Computed values

1. ullmannite-type IrBiTe (001) surface, 13.0 Å thin film: HSE12 calculated direct gap Eg,dir 0.897 eV
2. orthorhombic MgZnO2 (010) surface (Pmc21), 16.8 Å thin film: HSE06@PBE calculated direct gap Eg,dir 3.446 eV; vs measured: MgZnO2 (alloy, P63mc): band gap 4.5 eV (film)
3. orthorhombic Pb5S3SeTe (Imm2): DFT (LDA) calculated direct gap Eg,dir 0.152 eV
4. tetragonal Al2CS (110) surface (I-42d), 5.3 Å thin film: WC calculated direct gap Eg,dir 0.979 eV
5. monoclinic Ba3Si2As4 (C2/c): DFT (LDA) calculated direct gap Eg,dir 0.875 eV
6. rhombohedral Te2Se (R3m), 2D sheet, 1-layer-thick film: rVV10 calculated direct gap Eg,dir 1.018 eV
7. rhombohedral Sr2PtNiO6 (R-3): DFT (PBEsol) (remark: doubtful: the gap is so narrow that the bands may be crossed or inverted) calculated direct gap Eg,dir 0.174 eV
8. rhombohedral Sn2Ge3SeTe4 (R3m): HISS calculated direct gap Eg,dir 0.927 eV